Simulation summary

β-GaN, -3% strain applied along the [111] axis by GLLB-SC -> calculated smallest direct gap 2.869 eV [expt.: unstrained GaN (zincblende, F-43m): band gap = 3.3 eV (0 K, direct)]
ordered Cd0.125Zn0.875S0.875Se0.125 (space group P3m1) by r²SCAN (remark: without LO-TO splitting) -> top optical phonon 339 cm⁻¹
B4N3P (space group Cm), -1.5% isotropic strain within the (001) plane by GW (G₀W₀@r2SCAN) -> calculated smallest direct gap 2.107 eV
YAgOSe (space group R-3m) by PBEsol -> volume 18 Å³ per atom
ScAgCuIn (space group F-43m), +1% isotropic strain within the (001) plane by HISS -> calculated band gap 0.0 eV
L12-ordered Au3Cu, -2% isotropic strain within the (110) plane by PBEsol -> lowest optical phonon at the zone centre (negative if imaginary) 77.76 cm⁻¹
RbNaAuBi (space group Ama2) by r²SCAN -> density 6.281 g/cm³, mean distance to the nearest neighbour 3.060 Å, lattice constant a 6.748 Å, lattice constant b 7.603 Å, lattice constant c 10.60 Å, mean distance from the Na site to its 15 nearest neighbours 3.927 Å
MgTaCo2 (space group P4/mmm), biaxially strained by +1.6% in the (001) plane, cell otherwise fixed by r²SCAN -> density of states within about 0.2 eV of the Fermi level 0.504 states/eV per atom, mean Fermi velocity 3.787 10⁵ m/s, spin polarisation near the Fermi level 23.91 %, largest spin moment on one atom 1.082 μB, energy relative to the unstrained cell 7.853 meV/atom, mean in-plane stress, positive in tension 5.200 GPa
MnZn2CoSe4 (space group P-42m), +1.5% axial strain along [001] at fixed cross-section by r²SCAN (remark: without LO-TO splitting) -> top optical phonon 253 cm⁻¹
ordered BeZn2STe0.5Se1.5 (space group C2) by PBEsol (remark: without LO-TO splitting) -> top optical phonon 512 cm⁻¹
ZrCoPtZn (space group F-43m), constrained to the ZrCoNiZn lattice by HSE06 -> density of states within about 0.2 eV of the Fermi level 0.250 states/eV per atom, spin polarisation near the Fermi level 96.67 %, largest spin moment on one atom 1.560 μB
ordered Ga0.75Al0.25Sb0.25As0.75 (space group Amm2) by LDA (remark: doubtful: the gap is so narrow that the bands may be crossed or inverted) -> calculated band gap 0.1 eV
ScCo3Al2 (space group P4/mmm) by mBEEF (remark: doubtful: it includes the strain energy of another functional's geometry) -> energy of formation -0.5 eV per atom
LaGa6Al (space group P4/mmm) by optB88-vdW (remark: doubtful) -> density of states within about 0.2 eV of the Fermi level 0.360 states/eV per atom
ZrSSe (space group P3m1) by rVV10 -> highest zone-centre vibration of the computed cell 295.5 cm⁻¹
ordered Cs1.5K0.5AgP (space group Pm) by r2SCAN+D3(BJ)-ATM (remark: doubtful) -> mean electron mass 0.47 electron masses
Ca2V2O7 (space group C2/m) by PET-MAD-S 1.6+D3(BJ) (machine-learned potential) -> bulk modulus 78 GPa
Ti3Cu4 (space group I4/mmm), +1% isotropic strain within the (001) plane by HSE06 -> density of states within about 0.2 eV of the Fermi level 0.307 states/eV per atom, spin polarisation near the Fermi level -5.32 %, largest spin moment on one atom 0.559 μB, energy relative to the unstrained cell 1.967 meV/atom, mean in-plane stress, positive in tension 2.061 GPa [expt.: unstrained Ti3Cu4 (I4/mmm): ordered moment = 0.17 μB (single crystal, for Ti, 5 K, single-crystal neutron diffraction)]
Sc2H2IBr3 (space group P3m1) by LDA -> calculated smallest direct gap 2.238 eV
AlInN2 (space group P-4m2), +2% uniaxial strain along [100] by r2SCAN+D3(BJ) (remark: without LO-TO splitting) -> top optical phonon 642 cm⁻¹
KMnSe2 (space group I-4m2) by vdW-DF-cx -> density of states within about 0.2 eV of the Fermi level 0.419 states/eV per atom, mean Fermi velocity 3.322 10⁵ m/s, spin polarisation near the Fermi level 100 %, largest spin moment on one atom 3.763 μB
BaLaNi2P2 (space group P-3m1), constrained to the BaLaNi2As2 lattice by r²SCAN (remark: without LO-TO splitting) -> top optical phonon 230 cm⁻¹
Ti2CoAl3 (space group R-3m), 8 GPa by LDA -> density of states within about 0.2 eV of the Fermi level 1.015 states/eV per atom
ordered Mg0.2Cd0.8Se (space group R3m), +2.4% isotropic strain within the (0001) plane by r2SCAN+D3(BJ)-ATM -> volume 29 Å³ per atom